DFT results

- CsKAuAs in Ama2: PBEsol energy of formation -0.47 eV per atom
- CaCd₄Zn₂ in No. 139: HSE06 calculated band gap 0.00 eV
- ZrSn3Se8 in P2/m: LDA density of states within about 0.4 eV of the Fermi level 0.317 states/eV per atom
- Zr₂PtS₆ in No. 164, +3% strain along [11̄00], no Poisson relaxation: MN15 calculated band gap 2.88 eV
- B4PAsSb2 in Pmm2, at 4 GPa: HSE06 calculated band gap 0.81 eV
- Sc₂SbTe in No. 123: PET-OMAD-S (machine-learned potential) shear modulus (Hill average) 38.91 GPa, Young's modulus (Hill average) 98.56 GPa, elastic constant C11 116.7 GPa, elastic constant C12 76.35 GPa, elastic constant C13 16.20 GPa, elastic constant C33 182.2 GPa
- TaVN₂ in No. 150: PET-OMAD-S (machine-learned potential) volume 10.3 Å³ per atom
- CaAlSnH in No. 156: PET-OMat-S+D3(BJ) (machine-learned potential) shear modulus (Hill average) 28.39 GPa, Young's modulus (Hill average) 70.67 GPa, elastic constant C11 108.5 GPa, elastic constant C12 38.62 GPa, elastic constant C13 28.93 GPa, elastic constant C33 46.44 GPa
- Ta₃Ag₂ in No. 69: SOGGA density of states within about 0.4 eV of the Fermi level 0.581 states/eV per atom
- Ga4P3As in P3m1, -1% biaxial strain in the (11-20) plane: SCAN+rVV10 volume 20.4 Å³ per atom
- TiNbPtAl5 in Pmm2: HSE06 calculated band gap 0.00 eV
- hexagonal boron nitride: LDA calculated smallest direct gap 4.454 eV [lab value: BN (hexagonal layered, P63/mmc): smallest direct gap = 6.36 eV (film, 300 K, photocurrent excitation spectroscopy)]
- ordered NaSe₀.₅S₀.₅ in No. 186: LAK mean electron mass 0.45 electron masses
- CuTl₃P₂Te₂ in No. 115: PBEsol energy of formation 0.07 eV per atom
- CaZn4O5 in I4/mmm: r2SCAN+D3(BJ) (remark: doubtful: it includes the strain energy of another functional's geometry) energy of formation -1.85 eV per atom
- ordered SnS₀.₂₅Se₀.₂₅Te₀.₅ in No. 160, at a pressure of 3 GPa: PBEsol calculated band gap 0.00 eV